DFT results

According to DFT (r2SCAN), monoclinic Cd<sub>4</sub>SeTe<sub>3</sub> [Cm, #8] has a harmonic mean of the directional hole effective masses of 0.240 m₀.
At the BLYP level, ε-FeSi-type nickel monosilicide shows a Poisson's ratio from the Hill-averaged bulk and shear moduli of 0.421, a longitudinal sound speed in the polycrystalline material of 5.576 km s⁻¹, a transverse elastic wave velocity in the polycrystal of 2.056 km s⁻¹ and a Debye temperature Θ<sub>D</sub> from the average sound velocity of 302.1 K. When NiSi (Pnma) is measured, the Debye temperature is 497 K (single crystal, calorimetric, T^3 term of the low-temperature specific heat).
At the DFT (r2SCAN) level, rhombohedral MoRu [R-3m, #166] (in the unit cell of TaRu) shows an electronic density of states near the Fermi level (within about 0.2 eV) of 1.480 states/eV per atom and an average band velocity magnitude at E<sub>F</sub> of 4.467 10⁵ m/s.
At the DFT (PBEsol) level, orthorhombic NbO<sub>8</sub>TiV<sub>2</sub> [Pmmm, #47] (at a pressure of 5 GPa) shows a distance from V to its farthest first-shell neighbor of 1.961 angstrom and a ΔV/V of -2.015 %.
At the hybrid DFT (HSE06) level, ScAlN2 [P3m1] shows a computed minimum direct band gap of 4.615 eV.
At the DFT (r2SCAN) level, HfNb2N3 [P4/mmm] shows an atomic volume of 11 Å^3/atom.
According to SCAN, wurtzite GeSi [P6<sub>3</sub>mc, #186] (+4.5% (0001) biaxial strain, out-of-plane dimension fixed) has a strain energy of 52.39 meV/atom and a ⟨σ<sub>∥</sub>⟩ (tension positive) of 8.411 GPa.
According to DFT (LDA), trigonal GaIn<sub>3</sub>S<sub>2</sub>Se<sub>2</sub> [P3m1, #156] has a harmonic mean of the directional hole effective masses of 0.169 m₀.
At the DFT (r2SCAN) level, tetragonal GeN<sub>4</sub>Si<sub>2</sub>Sn [I-4, #82] (at a pressure of 8 GPa) shows a cell parameter a of 5.135 angstrom, a length of lattice vector c of 7.300 angstrom, a density ρ of 5.236 g/cm^3, a mean nearest-neighbour (NN) spacing of 1.902 angstrom and a mean Sn-site bond distance (CN = 4) of 2.475 angstrom.
According to LAK, monoclinic HfO<sub>4</sub>V [P2<sub>1</sub>/c, #14] (remark: doubtful) has an electronic density of states near the Fermi level (within about 0.4 eV) of 0.172 states/eV per atom and a spin polarization ratio near the Fermi energy of 99.80 %.
At the DFT (PBE) level, monoclinic dirubidium molybdate (uniaxially strained by +2.25% along [100]) (remark: doubtful: it includes the strain energy of another functional's geometry) shows a strain energy of -1.102 meV/atom.
According to DFT (LDA), monoclinic Ge<sub>3</sub>N<sub>8</sub>Sn<sub>3</sub> [Pm, #6] (-3% equibiaxial strain in (001)) has a computed minimum direct band gap of 0.944 eV.
According to DFT (PBEsol), Cu3In [P-3m1] has a formation enthalpy of 0.2 eV/atom.
According to DFT (LDA), tetragonal CFe<sub>4</sub>SnTi<sub>2</sub> [P4/mmm, #123] (-1.2% equibiaxial strain in (100)) has a DOS at E<sub>F</sub> of 0.169 states/eV per atom, a strain energy of 3.633 meV/atom and a ⟨σ<sub>∥</sub>⟩ (tension positive) of -4.715 GPa.
According to DFT (PBE), eitelite C<sub>2</sub>MgNa<sub>2</sub>O<sub>6</sub> (at a pressure of 2.5 GPa) has a ΔV/V of -3.597 %.
At the MS2 level, W2Ti2Si3Ge [Pmm2] shows a computed energy band gap of 0.0 eV.
According to GFN1-xTB (tight binding), orthorhombic AsGa<sub>2</sub>P [Pmc2<sub>1</sub>, #26] (uniaxially strained by +3.6% along [010]) has a strain energy of 8.316 meV/atom and a σ (uniaxial, tension positive) of 3.192 GPa.
According to revPBE, tetragonal Au<sub>2</sub>Mn [I4/mmm, #139] (-3% equibiaxial strain in (001)) has an electronic density of states near the Fermi level (within about 0.2 eV) of 0.297 states/eV per atom, an average band velocity magnitude at E<sub>F</sub> of 8.612 10⁵ m/s, a spin polarization ratio near the Fermi energy of 0.55 % and a highest spin moment of any atom of 3.878 μB. In experiments on unstrained Au2Mn (I4/mmm), the ordered moment is 3.5 μB (for Mn).
At the HSE06@PBE level, trigonal F<sub>5</sub>Li<sub>2</sub>OSb [P3<sub>1</sub>, #144] (+0.8% equibiaxial strain in (0001)) shows a computed minimum direct band gap of 4.494 eV.
According to PET-OMAD-S (machine-learned potential), cubic GaSb (gallium(III) antimonide) [Pa-3, #205] has an atomic volume of 26 Å^3/atom.
At the DFT (PBEsol) level, hexagonal O<sub>3</sub>SiZr<sub>2</sub> [P-6m2, #187] shows an electronic density of states near the Fermi level (within about 0.2 eV) of 0.493 states/eV per atom.
At the DFT (LDA) level, orthorhombic Cs<sub>2</sub>MnTe<sub>2</sub> [Ibam, #72] (uniaxially strained by -1.5% along [010]) shows a highest spin moment of any atom of 4.681 μB.
According to SevenNet-0 (machine-learned potential), BaAl2SnO6 [Imm2] has an atomic volume of 11 Å^3/atom.
According to DFT (PBE), rhombohedral GaPb [R-3m, #166] (in the unit cell of AlPb) has a computed energy band gap of 0.0 eV.
According to DFT (PBE), orthorhombic InLiNiZr<sub>2</sub> [Cmmm, #65] (+1% equibiaxial strain in (001)) has an electronic density of states near the Fermi level (within about 0.2 eV) of 0.867 states/eV per atom, a strain energy of 0.839 meV/atom and a ⟨σ<sub>∥</sub>⟩ (tension positive) of 0.772 GPa.
According to PBE+D3(BJ), orthorhombic CuInLiS<sub>3</sub> [Imm2, #44] has an electronic density of states near the Fermi level (within about 0.2 eV) of 0.414 states/eV per atom.
According to DFT (PBEsol), tetragonal CoFe<sub>6</sub>Ni<sub>2</sub>Pd [P4mm, #99] (uniaxially strained by -1.5% along [100]) has an electronic density of states near the Fermi level (within about 0.2 eV) of 0.912 states/eV per atom, a spin polarization ratio near the Fermi energy of -44.84 %, a highest spin moment of any atom of 2.747 μB, a strain energy of 1.073 meV/atom and a σ (uniaxial, tension positive) of -2.048 GPa.
At the PET-OMat-S (machine-learned potential) level, rhombohedral BrClIn<sub>2</sub> [R-3m, #166] shows an elastic stiffness constant C<sub>44</sub> of 9.27 GPa, a Poisson's ratio from the Hill-averaged bulk and shear moduli of 0.360, a longitudinal sound speed in the polycrystalline material of 2.446 km s⁻¹, a transverse elastic wave velocity in the polycrystal of 1.145 km s⁻¹ and a Debye temperature Θ<sub>D</sub> from the average sound velocity of 116.6 K.
According to DFT (PBE), orthorhombic CoNiSn<sub>2</sub> [Pmm2, #25] (uniaxial ε_[100] = +2.4%, ε<sub>⊥</sub> = 0) has a net spin moment of 0.1 μB/atom.
At the MACE-MPA-0 (machine-learned potential) level, LuTaO4 [I-4m2] (on the lattice of ScTaO4) shows an elastic stiffness constant C<sub>44</sub> of 20.98 GPa, a Poisson's ratio from the Hill-averaged bulk and shear moduli of 0.401, a longitudinal sound speed in the polycrystalline material of 5.728 km s⁻¹, a transverse elastic wave velocity in the polycrystal of 2.331 km s⁻¹ and a Debye temperature Θ<sub>D</sub> from the average sound velocity of 329.9 K.
According to DFT (PBE), cubic AgAuMgSn [F-43m, #216] has an atomic volume of 20 Å^3/atom.
According to GW (G0W0 from PBE), anatase-type tin(IV) oxide (-3% equibiaxial strain in (100)) has a computed minimum direct band gap of 4.073 eV. Measurements on unstrained SnO2 (rutile, P42/mnm) find a band gap of 3.8 eV (powder, UV-vis-NIR diffuse reflectance).